Calculated properties

PdGd (Pm-3m) / r2SCAN / largest local moment 7.12 μB / net magnetization 0.00 T / Fermi-level spin polarization magnitude 0.0 % / energy by which FM order is favored over the best competing order -4.8 meV per magnetic atom; vs expt.: PdGd (CrB type, Cmcm): saturation magnetisation = 2.02 T (polycrystal, 3.95 K, vibrating sample magnetometer)
La2CuInSe3S2 (Cmc21) / r²SCAN+rVV10 / calculated band gap 0.51 eV
rhenium(IV) fluoride (P2/c) / r2SCAN / volume 14.7 Å³ per atom
WVTlCl6 (P3m1) / r²SCAN+U / mass per unit volume 4.18 g/cc / signed distance to the hull of all other phases (positive above) 44 meV atom⁻¹
cubic double perovskite NbCrSr2O6 / PBE / volume 12.4 Å³ per atom
Ti3La2Li2O10 (I4/mmm) / r²SCAN+rVV10 / K_0 131 GPa
double perovskite TaLuCa2O6 / r2SCAN / formation energy -3.48 eV/atom
Mn2SrO4 (Ama2), bands: r2scan, kelvin: 600 / r²SCAN+DMFT on the frontier bands at 600 K, paramagnetic / PM-phase bandgap E_g with the frontier bands treated in DMFT 4.2 eV / long-time local moment m_z (frontier-band DMFT, PM phase) 4 μB
K2AuOI (Imma) / PBE / total magnetic moment per atom 0.00 μB per atom
VRu2Ir5 (Cmmm) / PBE / calculated band gap 0.00 eV
Ru4MnSi3 (Im-3m) / PBE / largest local moment 2.84 μB / net magnetization 0.34 T / Fermi-level spin polarization magnitude 100 % / energy by which FM order is favored over the best competing order 34 meV per magnetic atom
MnW3B4 (Amm2) / r2SCAN / largest local moment 2.57 μB / net magnetization 0.35 T / Fermi-level spin polarization magnitude 5 % / energy by which FM order is favored over the best competing order 1 meV per magnetic atom
La2CsBr4Cl (I4/mcm) / HSE06+D3 / total magnetic moment per atom 0.00 μB per atom
PtUAs (P6_3/mmc) / r2SCAN / largest local moment 2.61 μB / net magnetization 0.55 T / Fermi-level spin polarization magnitude 85 % / energy by which FM order is favored over the best competing order 7.4 meV per magnetic atom
SiH2Se (Pnna) / r²SCAN+D4 / volume 17.3 Å³ per atom
Be5Cl4F6 (P-4) / r2SCAN / total magnetic moment per atom 0.00 μB per atom
HfIrSn (F-43m) / r2SCAN / signed distance to the hull of all other phases (positive above) -32 meV atom⁻¹ / density of states at the Fermi energy 1.18 per eV per atom
CuGdSi (P-6m2) / r2SCAN / mass per unit volume 7.16 g/cc / signed distance to the hull of all other phases (positive above) 14 meV atom⁻¹ / energy of cohesion 4.86 eV/atom / density of states at the Fermi energy 0.41 per eV per atom
Rh2Ta (Pnma) / r2SCAN / formation energy -0.62 eV/atom
Ti2CN (P4/mmm), no spin / r2SCAN / volume 9.8 Å³ per atom
LuCuSe2 (P3m1) / r²SCAN+rVV10 / formation energy -1.36 eV/atom
MnTiP (Pnma) / r2SCAN / formation energy -1.06 eV/atom
PdScGe (P-62m) / r2SCAN / calculated band gap 0.00 eV; vs expt.: band gap = 0 eV (a metal, no gap)
MoLiO2 (C2/m) / r²SCAN+U / calculated direct band gap 3.00 eV
InY2NaTe4 (C2/m) / HSEsol / calculated band gap 1.24 eV
CaFeO2Cl (C2/m) / r2SCAN / total magnetic moment per atom 0.00 μB per atom
Ba2P (P-3m1) / r²SCAN+rVV10 / total magnetic moment per atom 0.00 μB per atom
Pd6YLa (Fm-3m) / PBEsol / volume 17.3 Å³ per atom
ZrAgRbTe3 (P2_1/m) / r²SCAN+rVV10 / K_0 27 GPa
PdNi3Hg2S6 (P-3m1) / r²SCAN+rVV10 / total magnetic moment per atom 0.00 μB per atom
FeMnBa2O5 (Pma2) / r2SCAN / calculated band gap 0.94 eV
GePN3 (C2/c) / r²SCAN+rVV10 / volume 9.2 Å³ per atom